First-principles data

We ran DFT (r2SCAN) on SiGe₂N₄ in I4̄2d and found that its V/N is 10.7 Å^3/atom.
When CdZn5S2O4 in P3m1 is calculated with DFT (LDA), the V/N is 14.2 Å^3/atom.
Measurements on SiSe2 (Ibam) find a volume of 28.25 Å³/atom (diffraction). When SiSe2 in Fdd2 is calculated with PET-MAD-S 1.6+D3(BJ) (machine-learned potential), the V/N is 25.3 Å^3/atom.
We ran DFT (LDA) on the indium gallium zinc oxide InGaZnO₄ in R3m and found that its V/N is 11.4 Å^3/atom.
We ran GFN1-xTB (tight binding) on Si4Ge3C in P-43m and found that its V/N is 19.5 Å^3/atom.
When PtAg in P4/mmm is calculated with PET-OMat-S (machine-learned potential), the V/N is 16.5 Å^3/atom.
We ran DFT (PBEsol) on MnCuIn₄ intermetallic in I422 (remark: not the ground state) and found that its V/N is 19.6 Å^3/atom.
We ran DFT (PBEsol) on the aluminum gallium antimonide Al₃GaSb₄ in P4̄3m and found that its V/N is 29.2 Å^3/atom.
We ran DFT (PBEsol) on NaGdSSe in R3m and found that its V/N is 24.0 Å^3/atom.
When MoRh intermetallic in P6̄m2 is calculated with DFT (PBEsol), the V/N is 14.3 Å^3/atom.
When the ruthenium germanide RuGe₂ in Fm3̄m is calculated with MACE-MPA-0 (machine-learned potential), the V/N is 17.1 Å^3/atom.
We ran MACE-MPA-0+D3(BJ) (machine-learned potential) on the magnesium mercury zinc oxide Mg₂HgZn₃O₆ in C2 and found that its V/N is 12.8 Å^3/atom.
When Zn₆Se₂STe₃ in P31m is calculated with Stillinger-Weber (force field), the V/N is 25.2 Å^3/atom.
When HfTi3 in Imm2 is calculated with PET-OMat-S (machine-learned potential), the V/N is 18.7 Å^3/atom.
We ran PET-OMat-S (machine-learned potential) on HfTiGe2Si2 in C2 and found that its V/N is 16.2 Å^3/atom.
We ran DFT (PBEsol) on SnGe₂Si₁₁C₂ in Cm and found that its V/N is 18.2 Å^3/atom.
When ZrO2 (P42/nmc) is measured, the volume is 11.13 Å³/atom (diffraction). We ran rigid-ion Morse (force field) on ZrO2 in P42/nmc (remark: doubtful) and found that its V/N is 11.0 Å^3/atom.
Experiment gives GaAs (F-43m) a volume of 22.59 Å³/atom (diffraction). We ran PET-MAD-S 1.6 (machine-learned potential) on the gallium arsenide GaAs and found that its V/N is 22.8 Å^3/atom.
Experimentally, Pr (Fm-3m) has a volume of 34.37 Å³/atom (diffraction). When Pr in P63/mmc is calculated with PET-OMat-S (machine-learned potential), the V/N is 36.8 Å^3/atom.
We ran SevenNet-l3i5 (machine-learned potential) on the thorium cobalt silicide ThCoSi₃ in I4mm and found that its V/N is 16.6 Å^3/atom.
We ran DFT (PBEsol) on Mg6SbPAs2 in Fmm2 and found that its V/N is 24.3 Å^3/atom.
We ran PW91 on LiLa₃Ag₄ intermetallic in Im3̄m and found that its V/N is 25.4 Å^3/atom.
We ran DFT (r2SCAN) on Hg₄SeTe₃ in Cm and found that its V/N is 34.1 Å^3/atom.
We ran DFT (PBE) on monoclinic CoGe in C2/m and found that its V/N is 13.4 Å^3/atom.